* orthorhombic HfCoGe (hafnium cobalt germanide) [#62], (001) facet, 3.6 Å thin film: HSE06 calculated E_gap 0.00 eV
* monoclinic intermetallic La3InSn3(001) slab [#12], 14.7 Å thin film: HSE06 calculated E_gap 0.00 eV
* rhombohedral Pb3CdSnS5 (lead cadmium tin sulfide) [#160], (11-20) facet, 8.2 Å thin film: HSE06 calculated E_gap 2.06 eV
* La2Pd2Ge (lanthanum palladium germanide), (100) film, around 11 Å in thickness, indices relative to the ordered structure's axes: rev-vdW-DF2 calculated E_gap 0.00 eV
* Cd3S2Se [Cc], (010) surface, 7.3 Å film: HSE06 calculated E_gap 2.45 eV
* orthorhombic intermetallic RuIn3(100) slab [#62], 3.6 Å thin film: HSE06 calculated E_gap 0.00 eV
* orthorhombic Ag3SiTe4(010) slab [#31], 7.6 Å thin film: LDA calculated E_gap 0.00 eV
* Zr4AsSe5 [C2/m]: HSE06 calculated E_gap 0.00 eV
* tetragonal RbCaCl3 (rubidium calcium chloride) [#127]: LDA calculated E_gap 4.79 eV
* tetragonal Ag2WSe4 (silver tungsten selenide) [#121], sheet, 1 layer thick: HSE06 calculated E_gap 1.87 eV
* CoAl5 [P-3m1]: HISS calculated E_gap 0.00 eV
* MoVC2 (molybdenum vanadium carbide), (10-10) film, ~10 Å thick, outermost C replaced by Ge: PBEsol calculated E_gap 0.00 eV
* orthorhombic Hf4Fe4Ir2Rh2AlIn3 [#42]: r2SCAN calculated E_gap 0.00 eV
* Ta2Nb5 [R-3m], (0001) surface, 13.3 Å film: HSE06 calculated E_gap 0.00 eV
* FeCo2Ga [Fm-3m], (110) surface, 6.0 Å film: PBEsol calculated E_gap 0.00 eV [experiment: bulk FeCo2Ga (Fm-3m): band gap 0 eV (metallic, no gap)]
* monoclinic Li2CaBr4 (lithium calcium bromide) [#12]: HISS calculated E_gap 6.46 eV
* ScZrS [P4/nmm]: HSE06 calculated E_gap 0.00 eV
* hexagonal intermetallic IrNi5 [#189]: HSE06 calculated E_gap 0.00 eV
* Cd4HgO5 [I4/m], (001) surface, 7.1 Å film: PBEsol+D3(BJ) calculated E_gap 0.00 eV
* tetragonal intermetallic La4YSn3(101) slab [#140], 13.9 Å thin film: r²SCAN+SOC calculated E_gap 0.00 eV
* hexagonal intermetallic YbPdPb(10-10) slab [#189], 6.8 Å thin film: BEEF-vdW (remark: 4f levels left out) calculated E_gap 0.00 eV
* MgSc2Au4In, (11-20) film, about 12 Å thick ({110} on the underlying cubic axes), with Sn for the outermost In: HSEsol calculated E_gap 0.00 eV
* hexagonal ScV2B6 (scandium vanadium boride) [#191], (10-10) facet, 9.1 Å thin film: HSEsol calculated E_gap 0.00 eV
* Si3Ge5 [Cm]: HSE06 calculated E_gap 0.85 eV